K2Bi3Pb [R-3m]
functional: vdW-DF-cx
remark: doubtful: the k-mesh, or the interpolation on it, may be too coarse
enthalpy of formation: -0.38 eV/atom

2H-WS2 [P63/mmc], sheet, 3 layers
functional: HSE06@PBE
electron affinity: 3.63 eV
experimental value: WS2 (R3m): electron affinity = 3.62 eV (film, 1 layer, inverse photoemission with UPS)

CaMg2As2 [P-3m1, no. 164], neutral As vacancy defect, relative to the pure elements, supercell of 30 atoms
functional: DFT-PBEsol
remark: doubtful: it includes the strain energy of another functional's geometry
formation energy: 3.61 eV

In3Ga3As5Sb [Pm, no. 6]
functional: DFT-PBE
length of lattice vector a: 7.426 angstrom
unit-cell parameter b: 4.276 angstrom
lattice parameter c: 10.46 angstrom
mass density: 5.248 g/cm³
average distance from each atom to its closest neighbor: 2.570 angstrom
cell angle beta (conventional cell): 90.41 °

LaCu2InO4(010) surface [C2/m, no. 12], 7.3 Å thick
functional: DFT (r2SCAN)
electron affinity: 2.49 eV

V2CB [P4/mmm], (110) surface, 4.2 Å film
functional: DFT-PBE
average distance from each atom to its closest neighbor: 2.068 angstrom
extent of the slab's atomic coordinates along the surface normal: 2.431 angstrom
smallest interatomic separation: 2.019 angstrom

W2MoS4Se2 [Cm, no. 8]
functional: PBE+D3(BJ)
remark: doubtful
me*: 0.57 m0

herzenbergite (SnS), (010) surface plane, 8.0 Å thick
functional: optB88-vdW
electron affinity: 4.00 eV
experimental value: SnS (Pnma): electron affinity = 3.65 eV (single crystal, 300 K, XPS and IPES)

Ta2C, thin (10-10)-oriented layer, ~8 Å thick, outermost Ta replaced by Nb
functional: DFT-PBE
work function: 3.28 eV

NiSb2 [Pnnm, no. 58]
functional: DFT-PBE
remark: doubtful: it includes the strain energy of another functional's geometry
enthalpy of formation: -0.18 eV/atom
experimental value: formation enthalpy = -74.1 kJ/mol (ε)

CsNiCl3-type CsCdBr3(10-10) surface, 20.5 Å thick
functional: HSE06@PBE
calculated min. direct gap: 4.060 eV
experimental value: bulk CsCdBr3 (P63/mmc): optical gap = 4.1 eV (experimental value quoted from earlier work)

Ru2ZnGe [P4/mmm, no. 123]
functional: SevenNet-l3i5 (machine-learned potential)
lowest optical phonon frequency at Γ (imaginary shown as negative): 80.17 1/cm

antifluorite Li2S(111) surface [Fm-3m, no. 225], 13.1 Å thick
functional: DFT-PBEsol
electron affinity: 1.11 eV

ordered Mg0.5Zn0.5Se, thin (11-20)-oriented layer, ~8 Å slab cut parallel to {110} of the cubic parent structure, with Te occupying the outermost Se sites
functional: DFT-PBEsol
ionization potential (IP): 5.80 eV

TaIrSi [Pnma], Pt substituting for Ir, 1 in 8
functional: optB88-vdW
electronic density of states near the Fermi level (within about 0.4 eV): 0.323 states/eV per atom

Ag4WO4(001) surface [I4/mmm, no. 139], 9.7 Å thick
functional: DFT-PBEsol
ionization potential (IP): 5.32 eV